1. MnGe in P6$_{3}$/mmc: DFT (r2SCAN) theoretical density 6.50 g/cc, cohesive energy 3.68 eV per atom, density of states at the Fermi energy 0.269 per eV per atom
2. PbFCl-type EuBrF in P4/nmm: PBE0 electronic band gap at the PBE0 level 4.03 eV
3. α-Na$_{2}$MgPb: r²SCAN+rVV10 average volume per atom 28 Å³/atom [experimental value: volume = 28.75 Å³/atom (293 K, diffraction)]
4. SrNpF$_{5}$ in Cc: DFT (r2SCAN) theoretical electronic band gap 2.0 eV
5. Os2Be2Si in I4/mmm: DFT (r2SCAN) E$_{f}$ -0.1 eV per atom
6. Pb$_{2}$ReO$_{4}$F$_{3}$ in Cc: r²SCAN+rVV10 total magnetic moment per atom 0.0 μB/atom
7. HoMgCu$_{3}$Ag in R3m, spin-unpolarized: DFT (r2SCAN) theoretical density 8.25 g/cc, density of states at the Fermi energy 0.421 per eV per atom
8. La3SmAl2 intermetallic in P21/m: DFT (r2SCAN) (remark: 4f moments left out) total magnetic moment per atom 0.0 μB/atom
9. TiVMoMn in F-43m: DFT (PBE) E$_{f}$ -0.1 eV per atom
10. Te$_{4}$O$_{11}$F$_{2}$ in C2/c: DFT (r2SCAN) E$_{f}$ -1.1 eV per atom
11. CdCoTe$_{2}$ in Pmc2$_{1}$: r²SCAN+rVV10 total magnetic moment per atom 0.0 μB/atom
12. Co$_{4}$Sb$_{2}$O$_{7}$ in R3m: r²SCAN+U E$_{f}$ -1.3 eV per atom
13. Na$_{2}$PdP in R3m: DFT (PBEsol) total magnetic moment per atom 0.0 μB/atom
14. K$_{2}$V$_{2}$O$_{5}$ in Fdd2: DFT (r2SCAN) average volume per atom 18 Å³/atom
15. Ba4HfTi3O12 in R3m: r²SCANh E$_{f}$ -3.5 eV per atom
16. Ba2CrP2 in Ibam: DFT (r2SCAN) theoretical electronic band gap 0.0 eV
17. TlBr in R-3: r²SCAN+rVV10 total magnetic moment per atom 0.0 μB/atom
18. KCu4S3 in P4/mmm: HSEsol average volume per atom 17 Å³/atom
19. SrPbBr$_{4}$ in P2$_{1}$: r²SCAN+rVV10 E$_{f}$ -1.7 eV per atom
20. Cs$_{2}$TeF$_{6}$ in P-3m1: DFT (r2SCAN) total magnetic moment per atom 0.0 μB/atom
21. Rh$_{7}$Sb$_{8}$ in C2/m: DFT (PBE) E$_{f}$ -0.4 eV per atom
22. YFeSbO$_{6}$ in P312: r²SCAN+U bulk modulus K 151 GPa
23. PI3 in P63: HSE06+D3 average volume per atom 37 Å³/atom
24. Ca$_{5}$CdSi$_{2}$ in I4/mcm: DFT (r2SCAN) E$_{f}$ -0.5 eV per atom
25. LiAuS in Fddd: DFT (r2SCAN) exothermicity of the O$_{2}$ uptake reaction 4.84 eV per molecule, first-step O$_{2}$ uptake by mass 13.6 %
26. Li$_{3}$N in Fm-3m: hybrid DFT (HSE06) theoretical E$_{g}$^dir 5.70 eV
27. CoZn in Pm-3m: DFT (r2SCAN) bulk modulus K 116 GPa
28. pyrite FeS2 in Pa-3: HSE06 under pressure (with r²SCAN's cells and pressures) derivative of the HSE06 energy gap with respect to ln V 3.00 eV, HSE06 minimum direct gap deformation potential dE_g^dir/d ln V 3.00 eV
29. CsNiO$_{2}$ in Cmce: r²SCAN+U average volume per atom 20 Å³/atom
30. LuRhO$_{3}$ in Pnma: hybrid DFT (HSE06) theoretical electronic band gap 2.8 eV [experimental value: band gap = 2.2 eV]
31. NaCl-type YTe (100): DFT (PBE) electron work function 3.2 eV
32. Cs2PtP2 in Cmcm: hybrid DFT (HSE06) theoretical electronic band gap 1.7 eV